Computed values

compound  symmetry  system  functional  remark  result  experimental value
2H-tantalum disulfide  -  two-dimensional crystal, 3-layer slab  r2SCAN meta-GGA  -  DOS near EF (about ±0.2 eV) 0.726 states/eV per atom  -
ordered InP₀.₂₅Sb₀.₅As₀.₂₅  Pm  -  DFT (PBEsol)  -  formation energy per atom -0.1 eV/atom  -
niobium phosphide (110) surface  I4₁md  10.6 Å thick  DFT (PBE)  doubtful: it includes the strain energy of another functional's geometry  surface energy σ 2.2 J m-2  -
beta-silicon nitride (0001) surface  -  7.3 Å thick  DFT-LDA  -  CBM depth below vacuum 4.4 eV  Si3N4 (amorphous): electron affinity = 2.1 eV
Fe₃Ge  P6₃/mmc  -  DFT-LDA  -  a-axis length 4.955 Å; lattice parameter c 4.037 Å; crystal density 9.292 g/cm3; mean NN distance 2.453 Å; shortest interatomic distance d_min 2.445 Å  a = 5.169, c = 4.222 Å (diffraction)
Ga₂AlN₃ (010) surface  Immm  8.3 Å thick  DFT (PBEsol)  -  surface energy σ 1.2 J m-2  -
cupric oxide  -  (101)-oriented slab, approximately 8 Å thick, with Se on the outermost O sites  DFT (PBEsol)  -  computed Eg 0.0 eV  -
Al₃PAs₂ (11-20) surface  P3m1  6.0 Å thick  PBE0@PBE  -  CBM depth below vacuum 4.6 eV  -
In₂Ga₃AlAs₆  Pm  substitutional germanium on the gallium site (Ge_Ga) (site 1 of 3), site fraction 1/6  DFT (PBEsol)  -  substitution energy E_sub 1.1 eV  -
ordered AlP₀.₈As₀.₂ (100) surface  I-4  4.4 Å thick  DFT (PBEsol)  -  mean NN distance 2.316 Å; film thickness measured between the outermost atomic centers 3.114 Å; shortest interatomic distance d_min 2.271 Å  -
Ni₃PtPd₂Au₂  Fmm2  -  DFT (PBE)  -  average distance from Ni to its 12 nearest neighbors 2.739 Å  -
HfZr2TiO8  P-42m  V substituting for Zr, 1 in 4  DFT (PBEsol)  doubtful  substitution energy E_sub 4.1 eV  -
Li₂PdO₂ (010) surface  Immm  5.7 Å thick  DFT (PBE)  -  VBM depth below vacuum 4.2 eV  -
B2 TiZn (110) surface  Pm-3m  8.8 Å thick  DFT (PBE)  -  work function Φ 4.1 eV  -
antimony trisulfide  Pnma  two-dimensional crystal, 2-layer slab  PBE+D3(BJ)  -  cleaving energy 0.6 J m-2  -
monoclinic HfO2  P21/c  (001) surface, 5.3 Å film  r2SCAN meta-GGA  -  computed Eg 4.8 eV  bulk HfO2 (monoclinic, P21/c): band gap = 6.0 eV (approximate)
1T-Li₂MnO₂ (0001) surface  -  5.2 Å thick  PBE+U  -  largest on-site spin moment 4.499 μ_B  -
ordered Hf₀.₂₅Zr₀.₇₅O₂  Pmm2  substitutional scandium on the zirconium site (Sc_Zr) (site 2 of 2), site fraction 1/6  DFT (PBEsol)  -  a-axis length 3.587 Å; length of lattice vector b 7.188 Å; lattice parameter c 5.116 Å; average nearest-neighbor distance at the 4-coordinate dopant site 2.090 Å; per-atom volume change ΔV/V0 -0.246 %  -
NbRu2Al  P4/mmm  Ga substituting for Al, 25% Ga  RPBE  -  DOS near EF (about ±0.4 eV) 0.335 states/eV per atom  -
θ-TaN  P-6m2  -  r²SCAN+rVV10  -  DOS near EF (about ±0.2 eV) 0.029 states/eV per atom  -
germanane (germanium monohydride)  P-3m1  two-dimensional crystal, 3-layer slab  r²SCAN+rVV10  -  cleaving energy 0.2 J m-2  -
TiTaC₂  R-3m  neutral titanium vacancy (V_Ti), 32-atom cell, chemical potentials of the pure elements  DFT (PBE)  doubtful: it includes the strain energy of another functional's geometry  energy of formation 7.2 eV  -
CuZn  R-3m  (10-10) surface, 5.3 Å film  SevenNet-l3i5 (machine-learned potential)  -  surface energy σ 1.1 J m-2  -
cubic strontium fluoride (311) surface  Fm-3m  5.3 Å thick  DFT-LDA  -  VBM depth below vacuum 6.5 eV  SrF2 (Fm-3m): ionisation energy = 10.96 eV (printed as work function, Fermi energy plus half the gap)
Co₂Ir₂C  P4/mmm  -  optB88-vdW  -  net magnetization 0.7 μ_B/atom  -
Ge2Si3C3Sn2  R3m  (11-20) surface, 5.4 Å film  r2SCAN meta-GGA  -  work function Φ 4.9 eV  -
Sn2PbS3  P-3m1  (10-10) surface, 10.8 Å film  DFT (PBE)  -  computed Eg 0.4 eV  -
B2 cesium chloride (110) surface  -  8.4 Å thick  RPBE  doubtful: it includes the strain energy of another functional's geometry  surface energy σ 0.1 J m-2  -
PbSnSSe (11-20) surface  R3m  6.4 Å thick  HSE03  -  VBM depth below vacuum 4.6 eV  -
cobalt triantimonide  Im-3  substitutional palladium on the cobalt site (Pd_Co), site fraction 1/8  DFT (PBEsol)  doubtful  net magnetic moment of the simulation cell (spin only) 0.210 μ_B; largest on-site spin moment 0.036 μ_B  -
ordered InSe₀.₅S₀.₅  P3m1  -  PBEsol+D3(BJ)  -  computed direct band gap 0.357 eV  -
ullmannite (nickel antimony sulfide)  -  (001) slab, 11.7 Å thick  r2SCAN meta-GGA  -  DOS near EF (about ±0.2 eV) 0.424 states/eV per atom  -